Simulation summary

Sc6Si in P-1 by r2SCAN (remark: the magnetic order is undecided) => max. atomic moment 0.45 μ_B, spontaneous magnetization 0.07 T, magnitude of the spin polarisation of the Fermi-level density of states 2 %, magnetic energy difference ΔE = E_other − E_FM (lowest-energy other order) 0.0 meV per magnetic atom
In2S3 in P-3m1 by r²SCAN+rVV10 => atomic volume 23.6 Å³/atom; vs measured: In2S3 (R-3c): volume 21.83 Å³/atom (diffraction)
Zr2Nb4Mn7 in R-3m, (11-26)-oriented surface, without spin polarization by PBEsol => surface energy 2.89 J/m2
SrNiF6 in R-3 by derived from r²SCAN and from the RPA on formation and cohesion (on r²SCAN's orbitals) => ΔE_f(RPA) − ΔE_f(DFT) 0.21 eV atom⁻¹
Ca2Si3S in R-3m by r2SCAN => ΔH_f -1.00 eV atom⁻¹
InSi6 in P-3m1 by r2SCAN => ΔH_f 0.15 eV atom⁻¹
NdRuSi2 in P2_1/m, (111)-oriented surface by r2SCAN => work function Φ 4.04 eV
bismuth vanadate in C2 by r2SCAN => D_calc 6.87 g cm⁻³, energy above the lowest-energy combination of other phases 140 meV per atom, cohesion energy 5.03 eV atom⁻¹; vs measured: BiVO4 (pucherite, Pbcn): density 6.69 g/cm³